Simulation summary

At the DFT-PBE level, Y₂MnC₄ in Ibam shows an atomic volume of 13.1 Å^3/atom.
At the DFT (LDA) level, CsCl-type CoFe (at 4.5 GPa) shows an atomic volume of 10.4 Å^3/atom. Measurements on CoFe (Pm-3m) at ambient pressure find a volume of 11.66 Å³/atom (diffraction).